## tetragonal O₃PbTi
DFT-r2SCAN results
cell volume per atom: 13 Å3/atom
experimental value: volume = 12.66 Å³/atom (90 K, diffraction)

## orthorhombic tungsten rhenium sulfide (W₃ReS₈) (space group Pmm2)
GFN1-xTB (tight binding) results
remark: doubtful: it relaxed to a cell whose proportions differ from the given one's by over 8%
cell volume per atom: 17 Å3/atom

## hexagonal intermetallic LiIn₃ (space group P6₃/mmc)
revPBE results
cell volume per atom: 25 Å3/atom

## hexagonal Mo₂SSe₃ (space group P-6m2)
PET-MAD-S 1.6+D3(BJ) (machine-learned potential) results
cell volume per atom: 20 Å3/atom

## rhombohedral C₄GeSi₅ (space group R3m), under 4 GPa
DFT-PBEsol results
remark: doubtful: the cell's symmetry or starting geometry may have kept it from a lower structure
cell volume per atom: 12 Å3/atom

## rhombohedral CSiVZr (space group R3m)
DFT-PBEsol results
cell volume per atom: 14 Å3/atom

## CoAl7 (space group P2/m), +1.5% biaxial strain in the (001) plane
DFT-PBEsol results
cell volume per atom: 15 Å3/atom

## ZrNbMoN3 (space group P21/m)
MACE-MPA-0 (machine-learned potential) results
remark: doubtful: it relaxed to a cell whose proportions differ from the given one's by over 8%
cell volume per atom: 11 Å3/atom

## MgScGaO4 (space group R3m)
MACE-MPA-0+D3(BJ) (machine-learned potential) results
cell volume per atom: 11 Å3/atom

## trigonal intermetallic Ag₂CuAl (space group P3m1), [11-20] axis strained uniaxially by -1.6%
EAM (force field) results
cell volume per atom: 16 Å3/atom

## rhombohedral Ge₃Ru₄Sn (space group R3)
PET-MAD-S 1.6+D3(BJ) (machine-learned potential) results
cell volume per atom: 15 Å3/atom

## monoclinic BiGe₂Sb₃Te₈ (space group Cm)
vdW-DF2 results
cell volume per atom: 38 Å3/atom

## tetragonal SbTeTh (space group P4/nmm), ε_biax = -1% in the (100) plane
SevenNet-0 (machine-learned potential) results
cell volume per atom: 30 Å3/atom

## ScYO3 (space group P3m1)
SevenNet-0 (machine-learned potential) results
cell volume per atom: 13 Å3/atom

## Ga3AlAs4 (space group Amm2)
GFN1-xTB (tight binding) results
cell volume per atom: 23 Å3/atom

## orthorhombic GeO₆Si₂ (space group C222), [001] axis strained uniaxially by +1%
DFT-PBE results
cell volume per atom: 15 Å3/atom

## hexagonal cadmium telluride (CdTe) (space group P6₃/mmc)
PET-OMat-S (machine-learned potential) results
cell volume per atom: 29 Å3/atom
experimental value: CdTe (F-43m): volume = 34.01 Å³/atom (diffraction)

## trigonal lanthanum yttrium lutetium oxide (La₂YLuO₆) (space group P3m1), ε_biax = -2.25% in the (0001) plane
MACE-MPA-0 (machine-learned potential) results
cell volume per atom: 15 Å3/atom

## tetragonal lead tin telluride (Pb₃SnTe₄) (space group P4/mmm)
DFT-PBEsol results
cell volume per atom: 33 Å3/atom

## hexagonal tantalum barium selenide (TaBaSe₂) (space group P-6m2)
DFT-r2SCAN results
cell volume per atom: 27 Å3/atom

## monoclinic Ga₈SSe₇ (space group Cm)
MACE-MPA-0+D3(BJ) (machine-learned potential) results
cell volume per atom: 24 Å3/atom

## CuIn5O8 (space group F-43m), +1.5% uniaxial strain along [001]
MACE-MPA-0 (machine-learned potential) results
cell volume per atom: 14 Å3/atom

## monoclinic zirconium titanium oxide (ZrTi₃O₈) (space group P2/m)
SevenNet-0 (machine-learned potential) results
cell volume per atom: 11 Å3/atom

## trigonal S (space group P3₁21)
r²SCAN+D3(BJ) results
cell volume per atom: 25 Å3/atom
experimental value: S (Fddd): volume = 25.32 Å³/atom (diffraction)

## monoclinic sodium bismuth oxide (NaBiO₂) (space group C2/c), [001] axis strained uniaxially by +0.75%
MACE-MPA-0 (machine-learned potential) results
cell volume per atom: 16 Å3/atom
experimental value: unstrained NaBiO2 (C2/c): volume = 15.60 Å³/atom (diffraction)

## CoCu (space group P-3m1)
DFT-PBE results
cell volume per atom: 11 Å3/atom

## La2LuAl3O9 (space group Cmmm)
PET-MAD-S 1.6 (machine-learned potential) results
cell volume per atom: 10 Å3/atom

## CdAlS2F (space group P4/mmm)
revPBE results
cell volume per atom: 17 Å3/atom

## cubic barium zirconium titanium oxide (Ba₂ZrTiO₆) (space group Fm-3m), ε_biax = +1.5% in the (001) plane
DFT (LDA) results
cell volume per atom: 14 Å3/atom

## tetragonal indium gallium aluminum arsenide (InGa₂AlAs₄) (space group P-4m2)
PW91 results
cell volume per atom: 25 Å3/atom

## orthorhombic manganese telluride (MnTe) (space group Cmcm), [010] axis strained uniaxially by -2.4%
DFT-PBEsol results
cell volume per atom: 21 Å3/atom
experimental value: unstrained MnTe (P63/mmc): volume = 24.89 Å³/atom (diffraction)

## orthorhombic FeO₄P (space group Cmcm), magnetic moments reversed on every other (001) plane
DFT-r2SCAN results
cell volume per atom: 11 Å3/atom
experimental value: FeO4P (P3121): volume = 13.94 Å³/atom (diffraction)